{"formula": "Ga₂PBi", "sg": "I4̄2d", "xc": "PET-OMAD-S (machine-learned potential)", "volume per atom [Å³ per atom]": 25.0}
{"formula": "Li2O", "sg": "Fm-3m", "case": "-3% biaxial strain in the (001) plane, other dimensions held", "xc": "HSE06@PBE", "computed E_gap [eV]": 6.74, "lab value": "unstrained Li2O (Fm-3m): band gap 8.0 eV"}